* γ-GeTe in Pnma, -1% biaxial strain in the (001) plane: r2SCAN+rVV10 volume 26.4 Å³ per atom; vs experimental value: unstrained GeTe (Fm-3m): volume 26.81 Å³/atom (diffraction)
* NbMoS₂Se₂, sheet: DFT-PBEsol density of states within about 0.2 eV of the Fermi level 0.547 states/eV per atom
* spinel FeCr2S4 in Fd-3m, at 8 GPa: vdW-DF-cx density of states within about 0.4 eV of the Fermi level 0.520 states/eV per atom, spin polarisation near the Fermi level 74.72 %, largest spin moment on one atom 2.729 μB; vs experimental value: FeCr2S4 (Fd-3m): ordered moment 4.2 μB (for Fe, at 4.2 K, by neutron diffraction, on a powder)
* InGaSe₃ in #194: DFT-PBE volume 25.9 Å³ per atom
* SrTi₂ZrO₆ in #155: DFT-PBE volume 11.9 Å³ per atom
* calcium cyanamide in #166, shear strain of +1.5% between the [0001] and [1-100] directions: DFT (LDA) electron effective mass 0.58 electron masses
* AlB₃N₄ in #156, biaxial ε∥ = +1%, (11-20) plane: PET-MAD-S 1.6 (machine-learned potential) energy relative to the unstrained cell 3.499 meV/atom, mean in-plane stress, positive in tension 7.800 GPa
* zinc-blende GaN in F-43m, +1% biaxial strain in the (110) plane: GFN1-xTB (tight binding) volume 13.1 Å³ per atom; vs experimental value: unstrained GaN (P63mc): volume 11.52 Å³/atom (diffraction)
* Cu₂InGaO₄ in #164: AM05 lowest optical phonon at the zone centre (negative if imaginary) 42.46 cm⁻¹
* SrPbAsI in #25, external pressure of 1 GPa: DFT (LDA) volume 41.0 Å³ per atom
* SnSi₃Ge₄ in #115: PW91 theoretical band gap 0.24 eV
* Li₂Zn₂AlSb in #160, uniaxial [0001] strain of -1%: DFT (LDA) density of states within about 0.2 eV of the Fermi level 0.259 states/eV per atom, energy relative to the unstrained cell 0.409 meV/atom, uniaxial stress, positive in tension -0.717 GPa
* lithium monoarsenide in #19, external pressure of 3 GPa: RPBE volume 18.1 Å³ per atom; vs experimental value: LiAs (P21/c) at ambient pressure: volume 18.01 Å³/atom (diffraction)
* t-tellurium: PBE+D3(BJ) shear modulus (Hill average) 23.79 GPa, Young's modulus (Hill average) 58.57 GPa, energy relative to the P3121 structure 0.00 meV/atom, Poisson's ratio (Hill average) 0.231; vs experimental value: shear modulus 16 GPa (trigonal), Young's modulus 41.4 GPa, Poisson's ratio 0.33 (hexagonal)
* Zr2MnGeSi3 in Cmcm: DFT-PBE magnetic moment 0.30 μB per atom
* Cd₂SSe in #8, shear strain of +1.5% between the [100] and [010] directions: DFT (r2SCAN) mean distance to the nearest neighbour 2.584 Å, shortest distance from S to its first shell of neighbours 2.553 Å, longest distance from S to its first shell of neighbours 2.578 Å
* Y3NTe3 in P-62m: DFT-PBEsol density 5.795 g/cm³, mean distance to the nearest neighbour 2.559 Å, lattice constant a 7.402 Å, lattice constant c 4.006 Å, mean distance from the Y site to its first shell of neighbours 2.072 Å
* AgPtCu in #156: PET-OMat-S (machine-learned potential) bulk modulus 151 GPa
* CdSn₃O₄, sheet, in-plane uniaxial ε = -1%, ⊥ shortest lattice translation: DFT-PBEsol energy relative to the unstrained cell 0.935 meV/atom, uniaxial stress, positive in tension -0.648 N/m
* GaGe₂SbS₅, sheet: hybrid DFT (HSE06) (remark: doubtful) electron affinity 4.24 eV
* Ti₂HfCN₂ in #156, biaxial ε∥ = +2%, (0001) plane: SevenNet-l3i5 (machine-learned potential) energy relative to the unstrained cell 12.17 meV/atom, mean in-plane stress, positive in tension 9.056 GPa
* BaNi₂GeIn in #107: DFT-PBE volume 22.3 Å³ per atom
* InAuO in Cmme, at 6 GPa: DFT-PBEsol theoretical band gap 0.00 eV
* Hf₃FeSi₃ in #62: DFT-PBE formation energy -0.77 eV per atom
* ReSSe, sheet: DFT-PBEsol work function 4.26 eV
* c-hafnium oxide, external pressure of 3 GPa: GW (G0W0 from PBE) theoretical smallest direct gap 5.119 eV; vs experimental value: HfO2 (monoclinic, P21/c) at ambient pressure: smallest direct gap 5.61 eV (powder, 300 K, diffuse reflectance)
* α-titanium tribromide: rev-vdW-DF2 largest spin moment on one atom 0.854 μB
* Ga4TeSeS2 in P3m1, +0.5% biaxial strain in the (0001) plane: rVV10 volume 25.6 Å³ per atom
* Fe₆Co₆PtNi in #99, uniaxial [100] strain of -1.5%: DFT-PBE theoretical band gap 0.00 eV
* TiTaSiGe in Pmmm: PET-OMat-S (machine-learned potential) lowest optical phonon at the zone centre (negative if imaginary) -35.42 cm⁻¹
* Mg7MnAs4 in P-42m, at 1 GPa: RPBE density of states within about 0.4 eV of the Fermi level 0.477 states/eV per atom, spin polarisation near the Fermi level -26.40 %, largest spin moment on one atom 3.621 μB
* Li₂SrNb₂O₇ in #63, uniaxial [010] strain of -0.5%: DFT-PBEsol energy relative to the unstrained cell 0.230 meV/atom, uniaxial stress, positive in tension -1.123 GPa